First-principles data

Ca2InSi2 [#65] by r²SCAN -> V/N 24.0 Å^3/atom
Ca2AgGa3 [Cm] by r²SCAN -> V/N 21.4 Å^3/atom
Ti6CS2 [#12] by r²SCAN -> V/N 13.8 Å^3/atom
HfZr3N2 [#164] by r²SCAN -> V/N 16.1 Å^3/atom
La4Cu3Au [Pmm2] by r²SCAN -> V/N 25.8 Å^3/atom
Na3Y2PaSe6 [#12] by r²SCAN+rVV10 -> V/N 25.4 Å^3/atom
Cs2KTl3Br6 [#12] by r²SCAN+rVV10 -> V/N 37.8 Å^3/atom
Y10FeAl3 [P63/mmc] by r²SCAN -> V/N 27.4 Å^3/atom
Pb2Fe(CN)6 [P-3] by r²SCAN+rVV10 -> V/N 15.4 Å^3/atom
TiTaW [#156] by r²SCAN -> V/N 16.8 Å^3/atom
Sc2IrCu [P4/mmm] by r²SCAN -> V/N 16.7 Å^3/atom
Ta2MnRh [#123] by r²SCAN -> V/N 15.8 Å^3/atom
Cu2GeSiAs4 [I-4] by r²SCAN -> V/N 20.8 Å^3/atom
Cs3PO3S [#11] by r²SCAN -> V/N 24.8 Å^3/atom
Ba3Si2As4 [#15] by r²SCAN+rVV10 -> V/N 28.5 Å^3/atom [measured: volume 30.00 Å³/atom (diffraction)]
NiCoO3 [P-1] by r²SCAN+U -> V/N 9.1 Å^3/atom
TiTaWMo [F-43m] by r²SCAN -> V/N 16.3 Å^3/atom
AgAlGeO4 [#82] by r²SCAN -> V/N 14.3 Å^3/atom
K6HgS4 [#186] by r²SCAN+rVV10 -> V/N 29.6 Å^3/atom [measured: volume 29.95 Å³/atom (diffraction)]
Rb2NaGeAs2 [#72] by r²SCAN+rVV10 -> V/N 29.4 Å^3/atom
C20H12Cl4N2 [#14] by r²SCAN+rVV10 -> V/N 11.7 Å^3/atom
PtIrTe3 [R-3m] by r²SCAN+rVV10 -> V/N 23.7 Å^3/atom
V12Cr [#166] by r²SCAN -> V/N 13.7 Å^3/atom
Cu2ZnF6 [#58] by r²SCAN+U -> V/N 11.9 Å^3/atom
Sr2Pd3Cu [#166] by r²SCAN -> V/N 19.8 Å^3/atom
C22H20N2O8 [#2] by r²SCAN+rVV10 -> V/N 9.0 Å^3/atom
EuAg4Sb2 [#166] by r²SCAN -> V/N 22.8 Å^3/atom [measured: volume 22.72 Å³/atom (295 K, diffraction)]
HgWO3F2 [#11] by r²SCAN -> V/N 15.3 Å^3/atom
La3SbO4Cl4 [#25] by r²SCAN -> V/N 19.4 Å^3/atom
CaLaCuGaO5 [#8] by r²SCAN+U -> V/N 13.1 Å^3/atom
La2FeZnC [#123] by r²SCAN -> V/N 21.6 Å^3/atom
tau1-Fe3Al3Si2 by r²SCAN -> V/N 12.5 Å^3/atom